Simulation summary

Compound  Symmetry  Case  measured  Functional  Remark  Result
PdPb$_2$  #140  -  melting point 735 K  GGA-PBEsol  -  density of electronic states g(E) within roughly 0.2 eV on either side of the Fermi level 0.491 states/eV per atom; melting point 735.5 K
ZrRh3  Pm-3m  on the lattice of VRh3  -  GGA-PBEsol  -  density of electronic states g(E) within roughly 0.2 eV on either side of the Fermi level 0.716 states/eV per atom; average Fermi velocity 5.223 10⁵ m/s
InB$_2$N$_3$  #36  -  -  GGA-PBEsol  -  calculated band gap 0.82 eV
In$_2$BP$_2$As  #44  -  -  GGA-PBEsol  -  ΔE$_f$ -0.06 eV per atom
HfZnO$_3$  #155  ε = +2.25% along [0001], all other strain components zero  -  PBE+U  -  calculated band gap 3.69 eV
BeCu$_2$  #227  -  -  PET-OMat-S (machine-learned potential)  without LO-TO splitting  highest phonon wavenumber at q = 0 (without LO–TO splitting) 431 cm-1
AlVC$_2$  #156  +2% biaxial strain parallel to (0001)  -  GGA-PBE  -  density of electronic states g(E) within roughly 0.2 eV on either side of the Fermi level 0.238 states/eV per atom; E$_{strain}$ 11.30 meV per atom; average in-plane stress (tensile positive) 7.686 GPa
B1 CaS  -  at p = 2 GPa  CaS (Fm-3m) at ambient pressure: band gap 4.41 eV  HSE06@PBE  -  calculated band gap 3.52 eV
NiSnO2Cl2  -  sheet, +0.75% uniaxial strain along a shortest lattice vector  -  GGA-PBE  -  maximum local spin moment 1.549 Bohr magnetons; E$_{strain}$ 0.425 meV per atom; in-plane uniaxial stress (+ tensile, − compressive) 0.763 N/m
reidite (ZrSiO$_4$)  -  -1% biaxial strain parallel to (100)  -  rigid-ion Morse (force field)  -  E$_{strain}$ 3.126 meV per atom; average in-plane stress (tensile positive) -5.163 GPa
MgZnSeTe  P3m1  -  -  MACE-MPA-0 (machine-learned potential)  -  ΔE$_f$ -0.86 eV per atom
B2 CoSi  -  -  -  GGA-PBE  -  volume per atom 10.8 Å³ per atom